vanadium monoarsenide (P6<sub>3</sub>/mmc) by PET-OMAD-S (machine-learned potential) -> cell volume per atom 14.7 Å³ per atom
TaGa<sub>3</sub> (I4/mmm) by optB88-vdW -> cell volume per atom 16.3 Å³ per atom [experiment: volume 16.05 Å³/atom (diffraction)]